First-principles data

villiaumite (NaF) by DFT (PBE) (remark: without LO-TO splitting) => highest Γ-point phonon frequency 237 cm-1 [expt.: highest zone-centre phonon 250.5 cm⁻¹]
SiSn (space group Pmma, #51), (100) in-plane biaxial strain of -3.6% by vdW-DF-C09 (remark: without LO-TO splitting) => highest Γ-point phonon frequency 409 cm-1
HgPt3 (space group Pm-3m, #221), (111) in-plane biaxial strain of +0.8% by DFT (r2SCAN) (remark: without LO-TO splitting) => highest Γ-point phonon frequency 169 cm-1
WSe2, sheet by PET-OMAD-S (machine-learned potential) (remark: without LO-TO splitting) => highest Γ-point phonon frequency 306 cm-1
B11 ZrAg (space group P4/nmm) by DFT (PBEsol) (remark: without LO-TO splitting) => highest Γ-point phonon frequency 213 cm-1
SnGeS2 (space group P4/mmm) by DFT (PBE) (remark: without LO-TO splitting) => highest Γ-point phonon frequency 160 cm-1
Al5CuIr (space group Cm, #8) by SevenNet-l3i5 (machine-learned potential) (remark: without LO-TO splitting) => highest Γ-point phonon frequency 395 cm-1
InAl3P4 (space group P-43m, #215), +1% biaxial strain in (001), no Poisson relaxation by DFT (PBEsol) (remark: without LO-TO splitting) => highest Γ-point phonon frequency 412 cm-1
Si3Ge5 (space group P-43m), +1% biaxial strain in the (001) plane, other dimensions held by DFT-LDA (remark: without LO-TO splitting) => highest Γ-point phonon frequency 402 cm-1
Sn5MgO6 (space group P4mm, #99) by MACE-MPA-0+D3(BJ) (machine-learned potential) (remark: without LO-TO splitting) => highest Γ-point phonon frequency 621 cm-1
HgCdZn2S4 (space group P-42m, #111) by Stillinger-Weber (force field) (remark: without LO-TO splitting) => highest Γ-point phonon frequency 445 cm-1
IrRuPd2Ge2 (space group P-6m2, #187) by SevenNet-l3i5 (machine-learned potential) (remark: without LO-TO splitting) => highest Γ-point phonon frequency 243 cm-1